How well do first-principles methods describe MgBr2 (P-3m1)?

Lattice constant a. In the lab it is 3.841 Å (CdI2 type) and 3.822 Å (hexagonal). Calculations give 3.845 Å with r2SCAN, 3.853 Å with PBE0, 3.853 Å with HSE06, 3.764 Å with LDA, 3.834 Å with SCAN, 3.805 Å with revPBE+D3, 3.798 Å with OFR2, 3.827 Å with r2SCAN+D3, 3.841 Å with optB86b-vdW, 3.82 Å with HSEsol, 3.818 Å with PBEsol, 3.835 Å with vdW-DF3-opt2, 3.796 Å with HSE06+D3 and 3.82 Å with PBE+D3.

Lattice constant c. In the lab it is 6.269 Å (hexagonal), 6.26 Å (CdI2 type) and 6.296 Å (CdI2 type). Calculations give 6.302 Å with LAK, 6.193 Å with revPBE+D3, 7.155 Å with PBE0, 6.532 Å with r2SCAN, 7.181 Å with HSE06, 6.52 Å with r2SCANh, 7.84 Å with RPBE, 6.11 Å with LDA, 6.522 Å with r2SCAN0, 6.261 Å with optB86b-vdW, 6.334 Å with OFR2, 7.22 Å with PBE, 6.461 Å with r2SCAN-L and 6.234 Å with rVV10.

Density. Measurements give 3720 kg/m³, or 3.72 g/cm³ (298 K) and 3.7 g/cm³ (298 K). Calculations give 3.85 g/cm³ with r2SCAN+rVV10, 3.82 g/cm³ with optB86b-vdW, 3.64 g/cm³ with r2SCAN+U and 3.832 g/cm³ with rev-vdW-DF2.

Band gap. Experiment gives 8.2 eV. Calculations give 6.48 eV with PBE0, 5.12 eV with r2SCAN+rVV10, 4.34 eV with vdW-DF-cx, 5.21 eV with r2SCAN+D3, 4.40 eV with PBEsol, 5.63 eV with HSE06+D3, 4.56 eV with RPBE, 4.45 eV with PBE, 5.23 eV with SCAN, 5.58 eV with HSE06, 4.16 eV with optB88-vdW, 5.27 eV with r2SCAN+U, 5.27 eV with r2SCAN and 3.89 eV with LDA.

Cohesive energy. Measurements give 214 kcal/mol, or 3.093 eV per atom (298 K), 3.12 eV per atom (heats of formation) and 222.9 kcal/mol, or 3.222 eV per atom. Calculations give 3.17 eV/atom with r2SCAN, 3.2 eV/atom with diffusion Monte Carlo, on the r2SCAN+rVV10 structure, 3.02 eV/atom with RPA, on the r2SCAN+rVV10 structure, 3.3 eV/atom with r2SCAN+rVV10 and 3.23 eV/atom with AFQMC, on the r2SCAN+rVV10 structure.

Formation energy. Measurements give -524.2 kJ/mol, or -1.811 eV/atom (formation enthalpy, powder, 298 K, solution calorimetry) and -519 kJ/mol, or -1.79 eV/atom (formation enthalpy, 298 K). Calculations give -1.671 eV/atom with PBE0, -1.509 eV/atom with PBE, -1.505 eV/atom with MACE-MPA-0 (a learned potential that was trained on PBE), at its own relaxed structure and not DFT's, -1.719 eV/atom with r2SCAN, -1.71 eV/atom with r2SCAN+rVV10, -1.727 eV/atom with r2SCAN+D4, -1.536 eV/atom with BEEF-vdW, -1.59 eV/atom with optB88-vdW, -1.508 eV/atom with PBEsol, -1.662 eV/atom with HSE06, -1.539 eV/atom with vdW-DF3-opt2, -1.548 eV/atom with optB86b-vdW, -1.534 eV/atom with revPBE+D3 and -1.52 eV/atom with LDA.